Computed values

GFN1-xTB (tight binding) run on SiGe [R3m] finished: average volume per atom = 23 Å³/atom
EAM (force field) run on MgAg [No. 166], biaxially strained by -3% in the (0001) plane (remark: doubtful: it relaxed to a cell whose proportions differ from the given one's by over 8%) finished: average volume per atom = 19 Å³/atom; vs observed: unstrained MgAg (Pm-3m): volume = 16.85 Å³/atom (diffraction)